PbTi2SnO6 (P4/mmm) | PBE | volume: 12.4 Å³ per atom
ZrMnSn2 (Pmm2), spins ferromagnetic | PBEsol | lattice constant a: 3.219 Å | lattice constant b: 4.420 Å | lattice constant c: 5.662 Å | density: 7.907 g/cm³ | mean distance to the nearest neighbour: 2.871 Å
gallium monophosphide (GaP) (P-6m2) | PBE | volume: 17.9 Å³ per atom [expt.: GaP (F-43m): volume = 20.24 Å³/atom (diffraction)]
CoNiSi2 (P2_1), +1% strain applied along the [001] axis | PBE | volume: 11.2 Å³ per atom
layered perovskite Sr2MoO4 (I4/mmm) | rev-vdW-DF2 | theoretical band gap: 0.00 eV [expt.: band gap = 0 eV (a metal, no gap)]
Ga3AlAs4 (Pmm2) | PBE | mean electron effective mass: 0.03 electron masses
yttrium(III) fluoride (YF3) (P-3m1), P = 12 GPa | PBEsol (remark: without LO-TO splitting) | highest zone-center phonon frequency: 523 cm⁻¹ [expt.: YF3 (Pnma) at ambient pressure: highest zone-centre phonon = 514 cm⁻¹ (295 K, polarized Raman)]
Ti3IrSi4 (Pm) | PBEsol | density of states within about 0.2 eV of the Fermi level: 0.554 states/eV per atom
CuInC2O6 (R-3), P = 4.5 GPa | PBEsol | volume: 9.9 Å³ per atom
MgAgP (Pnma), -1.5% biaxial strain in the (001) plane | PBE | energy relative to the unstrained cell: 2.472 meV/atom | mean in-plane stress, positive in tension: -1.510 GPa
Ba3ZrTi2O9 (Amm2), uniaxially strained by -3% along [100], zero transverse strain | rigid-ion Morse (force field) (remark: doubtful) | energy relative to the unstrained cell: 11.94 meV/atom | uniaxial stress, positive in tension: -10.03 GPa
cubic perovskite lead(II) zirconate, P = 4 GPa | PBE | theoretical smallest direct gap: 2.449 eV